DFT results

With r2SCAN, we obtain for BaCaLa2Cu [P4/mmm, no. 123] a V/N of 39.7 Å^3/atom.

Calculations on GaO (gallium monoxide) [Immm, no. 71] with evGW0@r2SCAN yield a computed Eg^dir of 3.755 eV.

Calculations on pseudocubic Si3P4 [P-43m, no. 215] with LDA yield an enthalpy of formation of -0.14 eV/atom.

With PET-OMAD-S (machine-learned potential), we obtain for Zr3NbC2N2 [P-6m2, no. 187] a K0 of 236 GPa.

Calculations on ordered Cs0.5K0.5HI2 [I422, no. 97] (at 1.5 GPa) with PBEsol yield a computed electronic band gap of 3.61 eV.

Calculations on Hf3C2N [I4/mmm, no. 139] with SCAN (remark: doubtful: it includes the strain energy of another functional's geometry) yield an enthalpy of formation of -1.46 eV/atom.

With PBEsol, we obtain for Nb2MoRu4Cu [P4/mmm, no. 123] (on the lattice of Nb2MoRu4Ag) a computed electronic band gap of 0.00 eV.

With r2SCAN, we obtain for KAl2BiO6 [R3] (at 8 GPa) a cell parameter a of 5.208 Å, a c lattice constant of 13.39 Å, a density of 6.302 g/cm^3, a mean NN distance of 1.946 Å and an average Al-site bond length (6 nearest neighbors) of 1.923 Å.

With r2SCAN, we obtain for Ag3Cd2BiO6 [C2/m, no. 12] (-1% biaxial strain in the (010) plane) a computed electronic band gap of 0.00 eV.

Calculations on ordered Ba0.5Sr2.5MgAg2 [I4/mmm, no. 139] with rev-vdW-DF2 yield an enthalpy of formation of -0.20 eV/atom.

Calculations on ZnScGaSe3Te [P1, no. 1] (on the lattice of ZnAlGaSe3Te) with PBEsol yield a static dielectric constant κ of 11.7.

With HSE06, we obtain for CaY2InS [P4/mmm, no. 123] an enthalpy of formation of -1.02 eV/atom.

With SOGGA11, we obtain for Li2CdSnTe4 [I-4, no. 82] a mh* (harmonic average over directions) of 0.604 m0.

Calculations on monoclinic barium carbonate (at 8 GPa) with r2SCAN (remark: without LO-TO splitting) yield a highest Γ-point phonon frequency of 1481 cm^-1. When BaCO3 (Pnma) at ambient pressure is measured, the highest zone-centre phonon is 1520 cm⁻¹ (unpolarised Raman).

With BEEF-vdW, we obtain for Zn4IrCu [I4/mmm, no. 139] a V/N of 17.3 Å^3/atom.

Calculations on ordered MnAl0.75Ga0.25Ge [I4mm, no. 107] with PBEsol yield an enthalpy of formation of -0.21 eV/atom.

With PBEsol, we obtain for Rh5Zn [P4/mmm, no. 123] (+0.8% biaxial strain in the (001) plane) a V/N of 13.5 Å^3/atom.

With MACE-MPA-0 (machine-learned potential), we obtain for TiNbCr4 [F-43m, no. 216] a V/N of 13.8 Å^3/atom.

With SevenNet-0 (machine-learned potential), we obtain for CuAl2Se3Br [Cm] (remark: without LO-TO splitting) a highest Γ-point phonon frequency of 380 cm^-1.

With GAM, we obtain for TiNi2In [Fm-3m] an enthalpy of formation of -0.34 eV/atom. When it is measured, the formation enthalpy is -114 kJ/mol (by high-temperature direct reaction calorimetry).

With r2SCAN, we obtain for WO2 (tungsten dioxide) [Fm-3m, no. 225] (-1% biaxial strain in the (001) plane) a V/N of 9.8 Å^3/atom. When unstrained WO2 (P21/c) is measured, the volume is 11.09 Å³/atom (diffraction).

Calculations on TiNb6Ga [Amm2, no. 38] with PET-OMat-S (machine-learned potential) yield a lowest zone-centre optic mode frequency (negative when imaginary) of 100.3 cm^-1.

Calculations on Y4PAsBiSb [P2/m, no. 10] with HSE06 yield a Debye temperature from elastic wave velocities of 302.8 K.

Calculations on BeAu2SiTe4 [I-4, no. 82] with r2SCAN (remark: doubtful) yield a CBM effective mass of 0.07 m0.